Computed values

DFT (r2SCAN) gives ordered Cd$_{0.5}$Zn$_{0.5}$S$_{0.5}$Se$_{0.5}$ (P3m1) a CBM effective mass of 0.14 m₀.
hybrid DFT (HSE06) gives a sheet of TiTe2 (remark: doubtful: this k-mesh is coarse for a metal) a work function φ of 4.78 eV.
PBE0@PBE predicts that LaAlO$_3$ (I4/mcm) (+1% uniaxial strain along [001]) has a calculated smallest valence-to-conduction band gap at the same k-point of 5.953 eV. When unstrained LaAlO3 (perovskite, R-3c) is measured, the band gap is 5.6 eV.
DFT (PBE) gives Co4Pt2TiNiAl8 (Imm2) (+2% biaxial strain in the (001) plane) an average DOS within approximately ±0.4 eV of the Fermi level of 0.550 states/eV per atom, a ΔE vs. the undeformed cell of 7.527 meV per atom and an average in-plane stress (σ$_{xx}$ + σ$_{yy}$)/2 (tensile > 0) of 4.528 GPa.
DFT (r2SCAN) gives a sheet of ThTe$_3$ (remark: without LO-TO splitting) a highest Γ-point phonon frequency of 195 1/cm.
DFT (PBEsol) predicts that ordered Na$_{0.5}$Li$_{0.5}$NbO$_3$ (R3) (+1.5% biaxial strain in the (11-20) plane, other dimensions held) (remark: doubtful) has a hole conductivity effective mass (directional harmonic mean) of 2.945 m₀.
PBE0 predicts that InAlN2 (P3m1) (on the lattice of ScAlN2) has a calculated bandgap energy of 2.61 eV. Experimentally, Al0.5In0.5N (alloy, wurtzite, P63mc) has an optical gap of 2.56 eV (film, sputtered on sapphire, degenerate n-type 10^20-10^21 cm-3, Burstein-Moss shifted).
revTPSS gives a sheet of ordered W$_{0.5}$Mo$_{0.5}$Te$_2$ (-1.2% biaxial strain in its plane) a hole conductivity effective mass (directional harmonic mean) of 0.575 m₀.
DFT (PBE) predicts that hcp Al has an average DOS within approximately ±0.2 eV of the Fermi level of 0.429 states/eV per atom, a mean Fermi velocity ⟨v$_F$⟩ of 14.70 10⁵ m/s, a Hill shear modulus of 22.28 GPa, a Young's modulus (Voigt–Reuss–Hill average) of 60.98 GPa, a C$_{11}$ of 122.3 GPa and a C$_{12}$ of 59.29 GPa. In the lab, Al (Fm-3m) shows a shear modulus of 25 GPa and a Young's modulus of 70.6 GPa (99.5% purity).
DFT (r2SCAN) predicts that SrNbNi$_2$Ga$_2$ (Imm2) (at 0.5 GPa) has a mean atomic volume of 17.8 Å3/atom.
r2SCAN+rVV10 gives CuSe (P4/nmm) (+0.8% uniaxial strain along [110]) a lowest ω$_{opt}$(Γ) (< 0 if imaginary) of 106.9 1/cm.
SevenNet-l3i5 (machine-learned potential) predicts that In$_2$SnO$_5$ (Pnma) has a mean atomic volume of 14.9 Å3/atom.
HSE06@PBE gives Hf$_3$S$_4$Se$_2$ (P3m1) a calculated smallest valence-to-conduction band gap at the same k-point of 2.327 eV.
MS2 gives HfTaNbC$_3$ (P3m1) (on the lattice of VTaNbC3) a calculated bandgap energy of 0.00 eV.
DFT (PBE) predicts that Zn2SnGeO6 (R3) has a cell length a of 5.223 angstrom, a unit-cell edge length c of 13.77 angstrom, a ρ of 6.403 g/cm3, an average nearest-neighbor distance of 1.968 angstrom, a shortest Zn–neighbor distance in the first coordination shell of 2.006 angstrom and a first-shell Zn bond distance (max.) of 2.025 angstrom.
DFT (PBEsol) predicts that LaLuSi$_2$O$_7$ (C2) (remark: doubtful) has a hole conductivity effective mass (directional harmonic mean) of 1.923 m₀.
DFT (PBEsol) gives TiTaSi$_4$ (Amm2) (-0.5% uniaxial strain along [010]) a mean atomic volume of 14.2 Å3/atom.
DFT (PBE) gives Ni$_3$Os (I4/mmm) a mean atomic volume of 11.7 Å3/atom.
MEAM (force field) gives Fe$_3$Co$_2$Ni (P4/mmm) (-3.6% biaxial strain in the (001) plane) a ΔE vs. the undeformed cell of 5.604 meV per atom and an average in-plane stress (σ$_{xx}$ + σ$_{yy}$)/2 (tensile > 0) of -1.476 GPa.
DFT (LDA) predicts that SrHf$_5$ (P2/m) (remark: doubtful: it includes the strain energy of another functional's geometry) has an enthalpy of formation of 0.38 eV per atom.
MACE-MPA-0+D3(BJ) (machine-learned potential) predicts that GeSi$_2$O$_6$ (C222) (-1.5% biaxial strain in the (001) plane) has a ΔE vs. the undeformed cell of 2.395 meV per atom and an average in-plane stress (σ$_{xx}$ + σ$_{yy}$)/2 (tensile > 0) of -1.728 GPa.
r2SCAN+D3(BJ) predicts that Sn$_7$ZnO$_8$ (Pmm2) (-0.5% biaxial strain in the (001) plane) has a hole conductivity effective mass (directional harmonic mean) of 2.138 m₀, a ΔE vs. the undeformed cell of 0.651 meV per atom and an average in-plane stress (σ$_{xx}$ + σ$_{yy}$)/2 (tensile > 0) of -0.934 GPa.
WC predicts that TaWCN (Pmm2) has an average DOS within approximately ±0.2 eV of the Fermi level of 0.094 states/eV per atom.
rev-vdW-DF2 gives WSe$_2$ (P6$_3$/mmc) (on the lattice of WS2) a C$_{33}$ of 169.9 GPa, a C$_{44}$ of 51.14 GPa and a polycrystalline Poisson's ratio ν (Hill average) of 0.231. In the lab, WSe2 (2H, P63/mmc) shows a C33 of 52.1 GPa (few layers, 300 K, Raman spectroscopy with linear chain analysis) and a C44 of 18.6 GPa (few layers, 300 K, Raman spectroscopy with linear chain analysis).